First-principles data

With HSE12, we obtain for Sc2SiO5 in Cmc21 a calculated band gap E_g of 6.53 eV.
With DFT (PBEsol), we obtain for CuAu-ordered AlGaAs2 (under 2 GPa) a calculated band gap E_g of 1.09 eV.
When AgGaTe2 (I-42d) is measured, the volume is 29.51 Å³/atom (diffraction). Calculations on AgGaTe2 in I-42d with PET-OMat-S (machine-learned potential) yield a V/N of 31.7 A^3/atom.
Experimentally, Pb2O3 (P21/c) has a static permittivity of 15 (powder, 300 K, dielectric measurement). Calculations on Pb2O3 in P21/c with DFT (PBEsol) (remark: doubtful) yield a total (electronic + ionic) dielectric constant of 29.6.
With hybrid DFT (HSE06), we obtain for Al3GaGd in I4mm a V/N of 19.7 A^3/atom.
Calculations on K2FrI2Cl in Cm with DFT (r2SCAN) yield a highest Γ-point phonon frequency of the simulation cell of 144.2 cm-1.
With PET-OMAD-S (machine-learned potential), we obtain for Sc2InAlN4 in R3m (remark: without LO-TO splitting) a highest phonon wavenumber at q = 0 (without LO–TO splitting) of 679 cm-1.
Calculations on InAuRb2Br4 in P2/m with MACE-MPA-0 (machine-learned potential) yield a Hill shear modulus of 3.54 GPa, a modulus of elasticity (Hill average) of 9.31 GPa, a polycrystalline Poisson's ratio ν (Hill average) of 0.317, a v_L (polycrystal) of 1.827 km s⁻¹, an aggregate shear-wave velocity V_S of 0.946 km s⁻¹ and a Debye temperature from elastic wave velocities of 90.59 K.
Measurements on ZrO2 (P21/c) find a volume of 11.73 Å³/atom (298 K, diffraction). With DFT (r2SCAN), we obtain for monoclinic ZrO2 in P21/c a V/N of 11.8 A^3/atom.
Calculations on YSi2TaO8 in I-4 with HSE06+BSE yield a binding energy E_bind of the lowest momentum-direct exciton of 0.913 eV, a lowest dipole-allowed exciton energy of 4.194 eV and a refractive index at 589 nm including excitonic effects of 2.147.
With DFT (r2SCAN), we obtain for AlIn5N6 in R3 (remark: without LO-TO splitting) a highest phonon wavenumber at q = 0 (without LO–TO splitting) of 635 cm-1.
With PET-MAD-S 1.6 (machine-learned potential), we obtain for Pb3SnIr2 in Pn-3m an aggregate shear-wave velocity V_S of 1.478 km s⁻¹ and a Debye temperature from elastic wave velocities of 172.4 K.
Calculations on Ac2SeSBr2 in P-4m2 with PBEsol+SOC yield a V/N of 31.8 A^3/atom.
Calculations on WNb2Si6 in C222 (keeping the V2WSi6 lattice) with DFT (r2SCAN) yield a lowest zone-center optical phonon frequency (negative if imaginary) of 156.8 cm-1.
With hybrid DFT (HSE06), we obtain for Cs3H2F in Immm a V/N of 30.8 A^3/atom.
Calculations on NbAlBa2O6 in Fm-3m (keeping the Ba2AlBiO6 lattice) with DFT (r2SCAN) yield a lowest zone-center optical phonon frequency (negative if imaginary) of 125.7 cm-1.